Computed values

r²SCAN predicts that In2SiSTe2 in P3m1 has a volume of 26.9 Å³/atom. SevenNet-l3i5 (machine-learned potential) gives As2Ta3 in #83 a volume of 17.4 Å³/atom. PET-OMAD-S (machine-learned potential) predicts that 1:2 ordered perovskite Ba3MgO9Ta2 has a volume of 13.5 Å³/atom. Experimentally, Ba3MgO9Ta2 (P-3m1) has a volume of 13.65 Å³/atom (diffraction). r2SCAN+D4+SOC gives As2CdRb2Sr in #115 a volume of 33.3 Å³/atom. PBEsol gives ordered SrCaMg0.5Cd0.5P2 in #8 (under uniaxial strain of +1% in the [100] direction) a volume of 24.3 Å³/atom. r2SCAN+D3(BJ) predicts that S2Se4Ti2Zr in #156 has a volume of 22.9 Å³/atom. GFN1-xTB (tight binding) gives Ge in #96 a volume of 22.4 Å³/atom. Experimentally, Ge (P43212) has a volume of 20.45 Å³/atom (diffraction). PBEsol gives AlCuMoNi in #99 a volume of 12.6 Å³/atom. PET-MAD-S 1.6 (machine-learned potential) predicts that As2Bi3SbY6 in #12 (under 1 GPa) has a volume of 28.3 Å³/atom. PBEsol predicts that KS2Y in #166 has a volume of 25.0 Å³/atom. In experiments on it, the volume is 25.54 Å³/atom (293 K, diffraction). MEAM (force field) gives Al3Fe5 in #65 a volume of 12.2 Å³/atom. HSE06 gives SrCaPt2Al6 in Amm2 a volume of 20.3 Å³/atom. PBEsol predicts that CsKTeF6 in P312 has a volume of 23.6 Å³/atom. r²SCAN predicts that ordered Ga0.375Al0.625As in #1 has a volume of 22.8 Å³/atom. PBEsol predicts that Ge6S2SeTe3 in C2/m has a volume of 22.6 Å³/atom. PBEsol predicts that Cr2N5Nb2Ru in #44 has a volume of 9.5 Å³/atom.